Computed values

tetragonal Ta2W2Ti [I4mm, #107] was studied in GGA-PBEsol, where its bulk resistivity at room temperature equals 24.5 micro-ohm cm.
cubic MgScZnNi [F-43m, #216] was studied in GGA-PBEsol, where its bulk resistivity at room temperature equals 14.9 micro-ohm cm.
orthorhombic Mo2PtRh [Pmm2, #25] was studied in r²SCAN, where its bulk resistivity at room temperature equals 11.5 micro-ohm cm.
When unstrained TaC (fcc, Fm-3m) is measured, the resistivity is 30 μΩ cm (293 K). Within GGA-PBEsol, rocksalt TaC (+0.75% shear deformation between [001] and [110]) is found to have a bulk resistivity at room temperature of 15.1 micro-ohm cm.
BaSrPd2As2 [P-3m1] was studied in GGA-PBEsol, where its bulk resistivity at room temperature equals 45.7 micro-ohm cm.
cubic LaCaAuAg [F-43m, #216] (in the unit cell of SrCaAuAg) was studied in GGA-PBEsol, where its bulk resistivity at room temperature equals 27.4 micro-ohm cm.
tetragonal CaPdAl6 [P4/mmm, #123] was studied in r²SCAN, where its bulk resistivity at room temperature equals 12.0 micro-ohm cm.
NbW3CN3 [P-6m2] was studied in r²SCAN, where its bulk resistivity at room temperature equals 22.6 micro-ohm cm.
YPtZnAl2 [I4mm] was studied in r²SCAN, where its bulk resistivity at room temperature equals 18.4 micro-ohm cm.
tetragonal Hf2TiCN2 [I4/mmm, #139] was studied in GGA-PBEsol, where its bulk resistivity at room temperature equals 12.8 micro-ohm cm.
Within r²SCAN, ScRhCuAl [F-43m] is found to have a bulk resistivity at room temperature of 18.7 micro-ohm cm.
Within r²SCAN, monoclinic CaZnSn [C2/m, #12] is found to have a bulk resistivity at room temperature of 49.8 micro-ohm cm.
Within GGA-PBEsol, tetragonal MgScAuPt [P4mm, #99] (in the unit cell of MgScIrPt) is found to have a bulk resistivity at room temperature of 12.3 micro-ohm cm.
Measurements on ScPd2Sn (Fm-3m) find a resistivity of 86.38 μΩ cm (polycrystal, 300 K, ac van der Pauw four-probe). full-Heusler ScPd2Sn was studied in GGA-PBEsol, where its bulk resistivity at room temperature equals 52.1 micro-ohm cm.
orthorhombic TiW3Si8 [Pmmm, #47] was studied in r²SCAN, where its bulk resistivity at room temperature equals 18.2 micro-ohm cm.
Ni6InSb [P-6m2] was studied in GGA-PBEsol, where its bulk resistivity at room temperature equals 13.2 micro-ohm cm.
orthorhombic Ti4Ru3Al [Pmmm, #47] was studied in r²SCAN, where its bulk resistivity at room temperature equals 31.2 micro-ohm cm.
Within r²SCAN, tetragonal Zr2PdAuCu2In2 [P-4m2, #115] is found to have a bulk resistivity at room temperature of 20.9 micro-ohm cm.
orthorhombic ZrVB4 [Immm, #71] was studied in r²SCAN, where its bulk resistivity at room temperature equals 13.5 micro-ohm cm.
Within GGA-PBEsol, cubic Sc2IrAg [Fm-3m, #225] (in the unit cell of Sc2IrCu) is found to have a bulk resistivity at room temperature of 11.0 micro-ohm cm.
Within GGA-PBEsol, tetragonal SrAgIn2Ge [I4mm, #107] is found to have a bulk resistivity at room temperature of 16.2 micro-ohm cm.
L21 ScCu2In was studied in r²SCAN, where its bulk resistivity at room temperature equals 14.2 micro-ohm cm.
In experiments on HfB2 (P6/mmm), the resistivity is 9 μΩ cm (hexagonal). AlB2-type HfB2 [P6/mmm, #191] was studied in r²SCAN (remark: doubtful: two programs disagree under PBEsol), where its bulk resistivity at room temperature equals 5.0 micro-ohm cm.
tetragonal Pd2GaSi [P4/mmm, #123] was studied in r²SCAN, where its bulk resistivity at room temperature equals 19.9 micro-ohm cm.
Within GGA-PBEsol, rhombohedral Ga2NAs [R3m, #160] (under 3 GPa) is found to have a bulk resistivity at room temperature of 44.5 micro-ohm cm.
In experiments on Cd (hcp, P63/mmc) at ambient pressure, the resistivity is 7.5 μΩ cm (293 K). Within r²SCAN, hcp Cd (under 6 GPa) (remark: doubtful: the k-mesh, or the interpolation on it, may be too coarse) is found to have a bulk resistivity at room temperature of 6.6 micro-ohm cm.
Within r²SCAN, trigonal Hf4Si2CN [P-3m1, #164] is found to have a bulk resistivity at room temperature of 23.3 micro-ohm cm.
tetragonal ScPtPd2 [P4/mmm, #123] was studied in r²SCAN, where its bulk resistivity at room temperature equals 11.6 micro-ohm cm.
Within GGA-PBEsol, Mo3Al5 [Cmmm] is found to have a bulk resistivity at room temperature of 45.1 micro-ohm cm.
Within r²SCAN, orthorhombic TiMoPtCu [Pmmm, #47] is found to have a bulk resistivity at room temperature of 16.7 micro-ohm cm.
tetragonal Rh3Zn [P4/mmm, #123] was studied in GGA-PBEsol, where its bulk resistivity at room temperature equals 10.5 micro-ohm cm.
tetragonal YHfGe [P4/nmm, #129] was studied in r²SCAN, where its bulk resistivity at room temperature equals 52.5 micro-ohm cm.